Simulation summary

## IrGe₂ [#225], in the IrSn₂ lattice
MS0 results
density of states within about 0.2 eV of the Fermi level: 0.479 states/eV per atom
mean Fermi velocity: 6.622 10⁵ m/s

## BaAl2Si2 [P-3m1]
HISS+SOC results
theoretical band gap: 0.0 eV

## Mo2N [R-3m], at 4 GPa
HSE06 hybrid DFT results
remark: without LO-TO splitting
top optical phonon: 677 cm⁻¹

## NbRuPt₂ [#123]
r2SCAN meta-GGA results
resistivity from phonons at 300 K (in the basal plane): 22.77 μΩ cm
resistivity from phonons at 300 K (along c): 13.64 μΩ cm
electron-phonon coupling constant λ: 0.365
electrons' mean free path at 300 K: 7.394 nm

## α-Mg, under uniaxial strain of -3.6% in the [11-20] direction
DFT (PBEsol) results
remark: doubtful
energy relative to the unstrained cell: 4.284 meV/atom

## Sc₂O₂S [#164]
DFT (PBEsol) results
energy of formation: -3.2 eV per atom
experimental value: Sc2O2S (hexagonal, P63/mmc): formation enthalpy -1828 kJ/mol (298 K)

## ordered In₀.₂₅Al₀.₅Ga₀.₂₅As₀.₅Sb₀.₅ [#6]
DFT (PBEsol) results
volume: 27 Å³ per atom

## Bi₄Se₃ [#166]
rVV10 results
volume: 32 Å³ per atom

## Mg4CdZnO6 [P2/m]
HISS results
theoretical band gap: 5.2 eV

## Sr₂CuInO₃S [#129], (001)-plane biaxial strain: +1.6%, cell clamped out of plane
DSH results
theoretical smallest direct gap: 2.768 eV
experimental value: unstrained Sr2CuInO3S (P4/nmm): band gap 2.29 eV (powder, diffuse reflectance)

## CdCo₂P₂ [#139], (100)-plane biaxial strain: +1.5%, cell clamped out of plane
PBEsol+DMFT results
largest lasting moment of a d shell in the paramagnet: 0.211 μB
largest instantaneous moment of a d shell: 1.372 μB
mass enhancement of the quasiparticles: 1.389

## Cs₂RbI₃ [#164]
DFT (PBEsol) results
elastic constant C13: 8.81 GPa
elastic constant C33: 13.55 GPa
elastic constant C44: 8.46 GPa
Poisson's ratio (Hill average): 0.303
longitudinal speed of sound in a polycrystal: 2.090 km/s
transverse speed of sound in a polycrystal: 1.111 km/s

## Ta₃Ga₄ [#71]
HSE06 hybrid DFT results
energy of formation: -0.1 eV per atom

## Lu₂NbPO₈ [#111]
r2SCAN meta-GGA results
density: 7.472 g/cm³
mean distance to the nearest neighbour: 1.805 Å
lattice constant a: 5.271 Å
lattice constant c: 4.814 Å
mean distance from P to its 4 nearest neighbours: 1.569 Å
mean distance from Nb to its 4 nearest neighbours: 1.874 Å

## Y₄SbS₃ [#139]
DFT (PBEsol) results
remark: without LO-TO splitting
top optical phonon: 320 cm⁻¹

## HfTi3 [Cmcm]
r²SCAN+SOC results
volume: 19 Å³ per atom

## CdSc2S4 [P-42m], on the lattice of CdAl2S4
r2SCAN meta-GGA results
lowest optical phonon at the zone centre (negative if imaginary): 39.53 cm⁻¹
mean electronic relative permittivity: 5.685
long-wavelength refractive index (mean over directions): 2.384
birefringence (extraordinary less ordinary index): 0.009

## Sr₆Ir₃Zn₂Cd [#8]
r2SCAN meta-GGA results
transverse speed of sound in a polycrystal: 1.307 km/s
elastic Debye temperature: 135.0 K

## rutile SnO₂ [#136]
DFT (PBEsol) results
volume: 12 Å³ per atom
experimental value: volume 11.92 Å³/atom (diffraction)

## ordered Mg₀.₂Hg₀.₂Zn₀.₆S₀.₆Te₀.₄ [#8]
DFT (PBEsol) results
transverse speed of sound in a polycrystal: 2.008 km/s
elastic Debye temperature: 231.7 K

## Al2GeTe [I-42d], +1.5% shear strain between [100] and [001]
optPBE-vdW results
theoretical smallest direct gap: 1.204 eV

## ordered Hf₀.₂₅Zr₀.₇₅VSn [#38]
DFT (PBEsol) results
remark: doubtful: the cell and its end members may not have kept one structure
energy of mixing from HfVSn and ZrVSn in the I4/mmm structure: -0.166 meV/atom

## In₅N₄P [#160]
r2SCAN meta-GGA results
lattice constant a: 3.635 Å
lattice constant c: 45.47 Å
density: 6.330 g/cm³
mean distance to the nearest neighbour: 2.197 Å
shortest distance from P to its first shell of neighbours: 2.448 Å
longest distance from P to its first shell of neighbours: 2.567 Å

## RuCo₂NiSi₈ [#123]
GFN1-xTB (tight binding) results
remark: doubtful: it relaxed to a cell whose proportions differ from the given one's by over 8%
volume: 15 Å³ per atom

## CsScCdF6 [P312]
r²SCAN+SOC results
theoretical band gap: 6.0 eV

## HfTaNbAl₉ [#42]
DFT (PBEsol) results
resistivity at 300 K: 23 μΩ cm

## YGaN₂ [#10], in the ScGaN₂ lattice
r2SCAN meta-GGA results
lowest optical phonon at the zone centre (negative if imaginary): -212.1 cm⁻¹
mean electronic relative permittivity: 7.948
long-wavelength refractive index (mean over directions): 2.819

## ordered YSb₀.₂As₀.₈ [#71], in the Sc₅SbAs₄ lattice
r2SCAN meta-GGA results
lowest optical phonon at the zone centre (negative if imaginary): 68.87 cm⁻¹

## MoNi2Ru [P4/mmm]
DFT (PBEsol) results
energy of formation: 0.1 eV per atom

## Zn₃Al [#221]
HSE06 hybrid DFT results
density of states within about 0.2 eV of the Fermi level: 0.243 states/eV per atom
mean Fermi velocity: 15.65 10⁵ m/s

## TiFe4S4 [I4/m]
r2SCAN meta-GGA results
remark: doubtful
density of states within about 0.4 eV of the Fermi level: 0.421 states/eV per atom
spin polarisation near the Fermi level: -55.98 %
highest zone-centre vibration of the computed cell: 353.4 cm⁻¹
largest spin moment on one atom: 3.103 μB
energy of mixing from Ti5S4 and Fe5S4 in the I4/m structure: -2.492 meV/atom

## ScAlPAs [#115]
DFT-LDA results
hole mass (harmonic mean over directions): 0.799 m_e